VCa8Ge2O14 in C2 / PBE+U / maximum local spin moment: 0.960 μB
protactinium(IV) chloride in I4_1/amd, on the lattice of PaBr4 / r2SCANh+D4 / maximum local spin moment: 0.943 μB
cadmium thiochromite thiospinel / revTPSS / maximum local spin moment: 2.971 μB; vs lab value: ordered moment = 3 μB (normal cubic spinel, single crystal, for Cr, 2 K, SQUID magnetometry)
FeCrF5 in P-1 / PBE+U / maximum local spin moment: 3.790 μB
siderite (ferrous carbonate), on the lattice of MnCO3 / r2SCAN+rVV10 / maximum local spin moment: 3.680 μB; vs lab value: unstrained FeCO3 (calcite type, R-3c): ordered moment = 5 μB (for Fe, neutron diffraction)
Rb3CrF6 in I4/mmm / PBE+U / maximum local spin moment: 2.868 μB
V4CaRb2O12 in I-4 / PBE+U / maximum local spin moment: 0.000 μB
Ru4Fe2AlB2 in P4/mmm / PBE / maximum local spin moment: 2.830 μB